{"compound": "Ga4P3As", "space_group": "P3m1", "method": "optB86b-vdW", "average volume per atom [A^3/atom]": 21.1}
{"compound": "Cs2Rb2AuI2Br", "space_group": "Cmmm", "method": "DFT (r2SCAN)", "mean interatomic distance between iodine and its 6 nearest neighbouring atoms [Å]": 3.697}
{"compound": "MgLaPt2Zn2", "space_group": "P-3m1", "method": "vdW-DF2", "C33 [GPa]": 104.1, "C44 [GPa]": 23.58, "polycrystalline Poisson's ratio ν (Hill average)": 0.374, "polycrystalline longitudinal sound velocity [km s⁻¹]": 3.450, "transverse sound velocity vt of the polycrystalline aggregate [km s⁻¹]": 1.549, "θD^el [K]": 187.7}
{"compound": "BaPdCuGa", "space_group": "R3m", "system": "+3% biaxial strain in the (0001) plane", "method": "rev-vdW-DF2", "N(E) within ~0.2 eV of EF [states/eV per atom]": 0.590, "mean Fermi speed [10⁵ m/s]": 5.186, "energy difference ΔE with respect to the unstrained lattice [meV per atom]": 18.67, "⟨σ∥⟩ (tension positive) [GPa]": 3.980}
{"compound": "VPdGeSi", "space_group": "Pmn21", "method": "HISS", "calculated band gap [eV]": 0.00}
{"compound": "ordered BeSn0.5Ge0.5P2", "space_group": "I-4", "method": "DFT (PBEsol)", "calculated minimum direct energy gap [eV]": 1.043}
{"compound": "Sc2CuPd", "space_group": "Fm-3m", "method": "DFT (PBEsol)", "wavenumber of the lowest-lying optical phonon at the Brillouin zone centre (negative if imaginary) [cm⁻¹]": 78.38, "e-ph coupling constant": 0.419, "mean free path of electrons at 300 K [nm]": 5.114}
{"compound": "AuPbSb", "space_group": "F-43m", "method": "DFT (PBEsol)", "N(E) within ~0.2 eV of EF [states/eV per atom]": 0.308, "mean Fermi speed [10⁵ m/s]": 7.292, "Voigt–Reuss–Hill shear modulus [GPa]": 14.28, "Young's modulus E in the Hill approximation [GPa]": 40.20, "C11 [GPa]": 112.4, "C12 [GPa]": 53.04}
{"compound": "CaIn3", "space_group": "Fm-3m", "method": "MS-B86bl", "average volume per atom [A^3/atom]": 27.4}
{"compound": "CeCoIrGe2", "space_group": "I-4m2", "method": "PET-OMat-S (machine-learned potential)", "bulk elastic modulus [GPa]": 126}
{"compound": "RhPt2Cu", "space_group": "Pmmm", "method": "DFT (PBEsol)", "volumetric mass density [g/cm³]": 16.71, "mean nearest-neighbor separation [Å]": 2.673, "a-axis lattice constant [Å]": 2.712, "lattice constant b [Å]": 3.796, "c-axis lattice parameter [Å]": 5.371, "average nearest-neighbor distance at the 12-coordinate Rh site [Å]": 2.698}
{"compound": "ordered Sn0.25Si0.25Ge0.5", "space_group": "Pmm2", "system": "-0.8% uniaxial strain along [100]", "method": "GFN1-xTB (tight binding)", "average volume per atom [A^3/atom]": 25.5}
{"compound": "MoHf2C3", "space_group": "P3m1", "method": "hybrid DFT (HSE06)", "C33 [GPa]": 316.1, "C44 [GPa]": 38.90, "polycrystalline Poisson's ratio ν (Hill average)": 0.374, "polycrystalline longitudinal sound velocity [km s⁻¹]": 5.306, "transverse sound velocity vt of the polycrystalline aggregate [km s⁻¹]": 2.378, "θD^el [K]": 326.6}
{"compound": "TaNiCu4", "space_group": "F-43m", "method": "DFT (r2SCAN)", "calculated band gap [eV]": 0.00}
{"compound": "ordered LiMg0.25Zn0.75As", "space_group": "P-43m", "method": "PET-MAD-S 1.6 (machine-learned potential)", "average volume per atom [A^3/atom]": 17.7}
{"compound": "Ca2PtBi3", "space_group": "R32", "method": "DFT (r2SCAN)", "remark": "doubtful: this method may have relaxed the cell to another structure than the given one", "ΔHf [eV atom⁻¹]": -0.51}
{"compound": "HfTiHg", "space_group": "P4/nmm", "method": "hybrid DFT (HSE06)", "ΔHf [eV atom⁻¹]": -0.02}
{"compound": "ordered In0.2Ga0.8P0.4As0.6", "space_group": "R3m", "system": "-2.4% biaxial strain in the (0001) plane", "method": "MACE-MPA-0 (machine-learned potential)", "average volume per atom [A^3/atom]": 22.9}
{"compound": "ordered Ge0.125Si0.875", "space_group": "P3m1", "system": "-1.5% biaxial strain in the (10-10) plane", "method": "DFT (PBEsol)", "average volume per atom [A^3/atom]": 19.9}
{"compound": "VNi2Zn", "space_group": "P4/mmm", "method": "DFT (PBEsol)", "wavenumber of the lowest-lying optical phonon at the Brillouin zone centre (negative if imaginary) [cm⁻¹]": 152.1, "phonon-limited basal-plane resistivity at 300 K [μΩ·cm]": 13.78, "phonon resistivity ρph parallel to c at T = 300 K [μΩ·cm]": 9.796, "e-ph coupling constant": 0.269, "mean free path of electrons at 300 K [nm]": 8.790}
{"compound": "YTiRuAg", "space_group": "P4mm", "system": "on the lattice of YScRuAg", "method": "hybrid DFT (HSE06)", "calculated band gap [eV]": 0.00}
{"compound": "SrAu2Sn2", "space_group": "I4/mmm", "system": "on the lattice of SrAu2Al2", "method": "TPSS", "N(E) within ~0.2 eV of EF [states/eV per atom]": 0.371}
{"compound": "Mg3Cd2ZnSe6", "space_group": "P-4m2", "method": "PET-OMat-S (machine-learned potential)", "bulk elastic modulus [GPa]": 46}
{"compound": "BP", "space_group": "P-6m2", "system": "-3% uniaxial strain along [1-100]", "method": "r²SCAN+rVV10", "average volume per atom [A^3/atom]": 16.0, "observed": "unstrained BP (F-43m): volume 11.68 Å³/atom (diffraction)"}
{"compound": "Sr2CdSe2F2", "space_group": "P-4m2", "method": "PET-MAD-S 1.6 (machine-learned potential)", "Voigt–Reuss–Hill shear modulus [GPa]": 28.69, "Young's modulus E in the Hill approximation [GPa]": 73.05, "C11 [GPa]": 105.8, "C12 [GPa]": 20.60, "C13 [GPa]": 37.00, "C33 [GPa]": 81.92}
{"compound": "Sc2ZrGaC", "space_group": "P4/mmm", "method": "PET-OMat-S (machine-learned potential)", "bulk elastic modulus [GPa]": 111}
{"compound": "LiAg2SO4F", "space_group": "P-42m", "method": "DFT (PBEsol)", "ΔHf [eV atom⁻¹]": -1.27}
{"compound": "HfPt3B", "space_group": "Pm-3m", "method": "RPA@r²SCAN", "ΔHf [eV atom⁻¹]": -0.41}
{"compound": "CoPSe", "space_group": "P213", "method": "HSEsol+SOC", "remark": "without LO-TO splitting", "maximum zone-center phonon frequency (no LO-TO splitting) [cm⁻¹]": 434}
{"compound": "Hf3ZrC2S2", "space_group": "P3m1", "method": "DFT (r2SCAN)", "phonon-limited basal-plane resistivity at 300 K [μΩ·cm]": 12.47, "phonon resistivity ρph parallel to c at T = 300 K [μΩ·cm]": 26.88, "e-ph coupling constant": 0.157, "mean free path of electrons at 300 K [nm]": 20.82}
{"compound": "LaCoNiAs2", "space_group": "I-4m2", "system": "-1% uniaxial strain along [001]", "method": "DFT (r2SCAN)", "remark": "doubtful: it relaxed to a cell whose proportions differ from the given one's by over 8%", "magnetic moment per atom [μB/atom]": 0.36}
{"compound": "InGa5P3As3", "space_group": "P3m1", "method": "hybrid DFT (HSE06)", "calculated minimum direct energy gap [eV]": 1.115}